First-principles data

Within PBE+D3(BJ), NbS₂Cl₂ (C2/m, no. 12) (-1.2% uniaxial strain along [001]) is found to have a lattice parameter a of 6.205 Å, a lattice constant b of 11.09 Å, a c-axis lattice parameter of 6.519 Å, a volumetric mass density of 3.600 g/cc, a nearest-neighbor distance averaged over all atoms of 2.324 Å and a shortest bond length from Nb to its first coordination sphere of 2.482 Å. Measurements on NbS2Cl2 (C2/m) find a = 6.278, b = 11.091, c = 6.693 Å (crystal structure determination, on the paper's own axes). Measurements on unstrained NbS2Cl2 (monoclinic, C2/m) find a density of 3.45 g/cm³ (X-ray density).
Ba₃ZrSn₂O₉ (Cmmm, no. 65) (-0.75% biaxial strain in the (001) plane) was studied in DFT-PBE (remark: doubtful), where its directionally averaged hole effective mass (harmonic mean) equals 1.112 mₑ.
TlAg₂AsO₄ (I-42m, no. 121) was studied in SevenNet-l3i5 (machine-learned potential), where its lowest optical phonon frequency at Γ (imaginary shown as negative) equals -26.42 cm-1.
Within DFT-PBEsol, RuCoIrSi₆ (I4mm, no. 107) is found to have a density of states within about 0.2 eV of the Fermi energy of 0.435 states/eV per atom.
Within DFT (LDA), tantalum(V) oxide (Pbam, no. 55) is found to have an average volume per atom of 16.3 Å3/atom. When Ta2O5 (Pmmm) is measured, the volume is 12.73 Å³/atom (diffraction).
HfWO₄ (Pc, no. 7) (-0.5% biaxial strain in the (001) plane) was studied in DFT (LDA), where its average volume per atom equals 10.5 Å3/atom.
MnCrGa₂ (Fm-3m, no. 225) (+0.75% shear strain between [110] and [001]) was studied in MACE-MPA-0 (machine-learned potential), where its strain-induced change in total energy equals 0.162 meV atom⁻¹ and its shear component of the stress tensor equals 0.485 GPa.
AlB2-type zirconium boride (-1.2% biaxial strain in the (0001) plane) was studied in AM05, where its average volume per atom equals 9.9 Å3/atom. Measurements on unstrained ZrB2 (P6/mmm) find a volume of 10.18 Å³/atom (diffraction).
ordered Hf₀.₅Zr₀.₅N (P4/mmm, no. 123) (+1% biaxial strain in the (001) plane) was studied in DFT-PBEsol, where its density of states within about 0.2 eV of the Fermi energy equals 0.305 states/eV per atom, its mean magnitude of the group velocity on the Fermi surface equals 10.35 10⁵ m/s, its strain-induced change in total energy equals 4.976 meV atom⁻¹ and its average in-plane normal stress (+ tensile, − compressive) equals 6.567 GPa.
Within DFT-PBE, a sheet of gallium monosulfide (+1.2% biaxial strain in its plane) is found to have a lowest optical phonon frequency at Γ (imaginary shown as negative) of 67.77 cm-1.
Na₂LiClBr₂ (P3m1, no. 156) (-1% biaxial strain in the (0001) plane) was studied in HSE06@PBE, where its computed Eg^dir equals 5.378 eV.
In₃NAs₂ (I-4m2, no. 119) was studied in DFT-r2SCAN, where its lowest optical phonon frequency at Γ (imaginary shown as negative) equals 45.32 cm-1.
Within DFT-PBEsol, CdInAlO₄ (R3m, no. 160) is found to have an average electron effective mass of 0.20 mₑ.
Within WC, a sheet of CoNiO₄ (+1% uniaxial strain along a shortest lattice vector) is found to have a work function of 7.78 eV.
Sr₂CoMoO₆ (Fm-3m, no. 225) (at 2 GPa) was studied in DFT-PBE, where its density of states within about 0.2 eV of the Fermi energy equals 0.397 states/eV per atom, its spin polarisation near the Fermi level equals -92.59 % and its maximum spin magnetic moment on a single atom equals 2.681 μ_B.
Within DFT (LDA), ordered W₀.₅Mo₀.₅Se₂ (P-6m2, no. 187) (-1% biaxial strain in the (0001) plane) is found to have a computed Eg^dir of 1.498 eV. In the lab, unstrained W0.5Mo0.5Se2 (alloy, P63/mmc) shows a smallest direct gap of 1.56 eV (optical absorption at room temperature).
Within MACE-MPA-0 (machine-learned potential), Ni3Cu3Sn2 (Amm2) (-0.75% biaxial strain in the (001) plane) is found to have a strain-induced change in total energy of 0.935 meV atom⁻¹ and an average in-plane normal stress (+ tensile, − compressive) of -1.475 GPa.
Within DFT-PBEsol, GeZr₃C₃Sn (P3m1, no. 156) (at 6 GPa) is found to have an average volume per atom of 17.1 Å3/atom.
Within DFT (LDA), Ag₂Cu₂PCl (P4mm, no. 99) is found to have an average volume per atom of 15.8 Å3/atom.
Within DFT (LDA), NbSSe (P-6m2, no. 187) is found to have an average volume per atom of 19.7 Å3/atom.
Within DFT-PBE, Y2O2Se (P-3m1) (+2% uniaxial strain along [0001]) is found to have an average transverse strain of -0.509 %.
Cs2AgGaF6 (Fm-3m) was studied in MACE-MPA-0 (machine-learned potential), where its polycrystalline longitudinal elastic wave velocity vl equals 3.177 km/s, its vt (polycrystal) equals 1.415 km/s and its θD from the mean sound velocity equals 180.8 K.
Within PET-OMat-S (machine-learned potential), Fe₂Co₃Ga (P4/mmm, no. 123) (-1.5% biaxial strain in the (100) plane) is found to have a strain-induced change in total energy of 3.023 meV atom⁻¹ and an average in-plane normal stress (+ tensile, − compressive) of -2.731 GPa.
Within DFT-PBE, MoRh (R-3m, no. 166) (+1% biaxial strain in the (0001) plane) is found to have an average volume per atom of 15.1 Å3/atom.
Sr₂TiZrO₆ (P4/mmm, no. 123) was studied in DFT-PBEsol, where its average volume per atom equals 13.0 Å3/atom.
A sheet of germanium monotelluride was studied in WC, where its directionally averaged hole effective mass (harmonic mean) equals 0.151 mₑ.
Within DFT-r2SCAN, LuNi₂F₈ (I-42m, no. 121) is found to have a maximum spin magnetic moment on a single atom of 2.010 μ_B.
Within DFT-r2SCAN, Ge₂V₂Te₅ (P-3m1, no. 164) (-1.5% biaxial strain in the (0001) plane) is found to have a net spin moment of 0.46 μ_B/atom.
Within DFT-PBEsol, Y₃Sc₂InN₆ (Cm, no. 8) (-2.25% biaxial strain in the (010) plane, other dimensions held) is found to have a computed Eg^dir of 0.827 eV.
Within PET-OMat-S (machine-learned potential), Hf₂WMo₂C₅ (R-3m, no. 166) (-3% biaxial strain in the (0001) plane) is found to have an average volume per atom of 10.8 Å3/atom.
Ga₂AlSb₃ (P3m1, no. 156) was studied in PBE+D3(BJ), where its average volume per atom equals 28.8 Å3/atom.
Within PET-OMat-S (machine-learned potential), ordered Sn₀.₅Ge₀.₅N (R3m, no. 160) (remark: without LO-TO splitting) is found to have a highest phonon wavenumber at q = 0 (without LO–TO splitting) of 776 cm-1.